We ran PBEsol on Al2 Co1 Rh1 (Pm-3m, no. 221) and found that its atomic volume is 12.2 A^3/atom. When Ge1 O2 (Pbca, no. 61) is calculated with TPSS, the atomic volume is 9.8 A^3/atom. Experimentally, Ge1 O2 (P42/mnm) has a volume of 9.26 Å³/atom (diffraction).